DFT results

## L12 Pt3In
vdW-DF3-opt1 results
lowest optical phonon frequency at Γ (imaginary shown as negative): 98.83 cm^-1

## BaCu4As2 [Cmmm, No. 65], (100) in-plane biaxial strain of -1.2%
r²SCAN results
a-axis length: 4.114 Å
b: 15.15 Å
lattice parameter c: 4.075 Å
calculated density: 7.079 g/cc
mean nearest-neighbour distance: 2.534 Å
shortest Ba–X distance (X in the first shell): 3.407 Å

## Hf4ZrRh [P4/mmm, No. 123]
GGA-PBEsol results
ΔEf: -0.28 eV per atom

## ordered Cd0.25Hg0.75Te [Amm2, No. 38]
PET-OMat-S (machine-learned potential) results
remark: without LO-TO splitting
highest phonon wavenumber at q = 0 (without LO–TO splitting): 131 cm^-1

## NiAs-type MgSe [P63/mmc, No. 194], (0001) in-plane biaxial strain of +1.5%, no out-of-plane cell relaxation
r2SCAN+D3(BJ) results
E_strained − E_unstrained: 4.727 meV atom⁻¹
average of the two in-plane principal stresses (tension taken as positive): 2.481 GPa

## In5NP2As2 [R3m, No. 160], pressurized to 1 GPa
HSE results
calculated energy gap: 0.00 eV

## ordered Mg0.5Cd0.5SiP2 [I-4, No. 82]
LMBJ results
effective mass of electrons: 0.41 m₀

## In3Sb2 [P-3m1, No. 164]
r²SCAN results
ΔEf: -0.05 eV per atom

## kesterite-type Cu2ZnSnS4, (001) in-plane biaxial strain of -2.4%
PBEsol+D3(BJ) results
volume per atom: 18.7 Å³/atom
expt.: unstrained Cu2ZnSnS4 (I-4): volume = 20.02 Å³/atom (293 K, diffraction)

## alpha-quartz SiO2, (0001) in-plane biaxial strain of +1%
GGA-PBEsol results
remark: without LO-TO splitting
highest phonon wavenumber at q = 0 (without LO–TO splitting): 1137 cm^-1
expt.: unstrained SiO2 (P3221): highest zone-centre phonon = 1157 cm⁻¹ (1.5 K, infrared reflectivity fit)

## Ti2VC2Si [P-6m2, No. 187]
GGA-PBEsol results
lowest optical phonon frequency at Γ (imaginary shown as negative): 100.8 cm^-1
phonon-induced electrical resistivity parallel to the basal plane at 300 K: 36.22 μΩ·cm
c-axis electron-phonon resistivity at 300 K: 43.13 μΩ·cm
EPC constant λ: 0.383
mean free path le of conduction electrons at 300 K: 4.950 nm

## Cd7S2Te5 [R3m]
r²SCAN results
calculated Eg^dir: 0.581 eV

## Nb3TiC2Sn2 [P3m1, No. 156]
GGA-PBEsol results
volume per atom: 15.3 Å³/atom

## ordered Sn0.125Ge0.125Si0.75 [P3m1, No. 156]
AM05 results
D(E) averaged from about 0.2 eV below to about 0.2 eV above EF: 0.083 states/eV per atom

## AgPS [Pnma], -2.4% biaxial strain in the (001) plane
PET-OMAD-S (machine-learned potential) results
volume per atom: 19.6 Å³/atom

## NiCuIn4 [P4/mmm, No. 123]
r2SCAN+SOC results
volume per atom: 20.0 Å³/atom

## ordered In0.25Ga0.5Al0.25As [Pmm2, No. 25], (100) in-plane biaxial strain of +1.6%
HSE results
maximum distance from In to its first-shell neighbors: 2.635 Å
lattice strain Δd/d0 of the (100) planes: -0.849 %

## CaMnSe2O8 [C2/m, No. 12]
GGA-PBEsol results
incompressibility: 51 GPa

## CaLa2GeO [P4/mmm, No. 123]
HSEsol+SOC results
D(E) averaged from about 0.2 eV below to about 0.2 eV above EF: 0.674 states/eV per atom

## NaSbTi2O6 [C2/m, No. 12]
r²SCAN results
calculated Eg^dir: 2.132 eV

## Zr2Fe2Al [Immm, No. 71], under uniaxial strain of -3% in the [100] direction
v2-sregTM results
D(E) averaged from about 0.2 eV below to about 0.2 eV above EF: 0.740 states/eV per atom

## Mg2Nb2O7 [C2/m, No. 12]
CAM-B3LYP results
calculated Eg^dir: 8.354 eV

## CsRbNa2BrCl3 [Cm]
GGA-PBEsol results
remark: doubtful
hole effective mass (harmonic mean over directions): 1.458 m₀

## RbCd4P2As [R-3m, No. 166], (0001) in-plane biaxial strain of +0.5%
r²SCAN results
calculated energy gap: 0.25 eV

## TaPt [Cmcm, No. 63], (010) in-plane biaxial strain of +3%
EAM (force field) results
lowest optical phonon frequency at Γ (imaginary shown as negative): -25.81 cm^-1

## Zr4GaGeC2 [P-6m2, No. 187]
AM05 results
ΔEf: -0.84 eV per atom

## Rb4TlBr5 [I4, No. 79]
r²SCAN results
Voigt–Reuss–Hill shear modulus: 6.96 GPa
Young's modulus (Voigt–Reuss–Hill average): 18.09 GPa
C11: 32.02 GPa
C12: 8.81 GPa
C13: 4.33 GPa
C33: 36.38 GPa

## cubic antiperovskite K3OBr
PET-OMAD-S+D3(BJ) (machine-learned potential) results
volume per atom: 25.9 Å³/atom

## RbHgF [P4/nmm, No. 129]
GGA-PBEsol results
elastic Debye temperature θD: 128.6 K

## Co4Ga3Ge [P4/mmm], +1% uniaxial strain along [110], other dimensions held
GGA-PBEsol results
remark: without LO-TO splitting
highest phonon wavenumber at q = 0 (without LO–TO splitting): 242 cm^-1

## Y2OS2 [Ibam, No. 72]
GGA-PBEsol results
ΔEf: -2.68 eV per atom

## Ga2SbB2P5 [Cm]
r²SCAN results
ΔEf: -0.13 eV per atom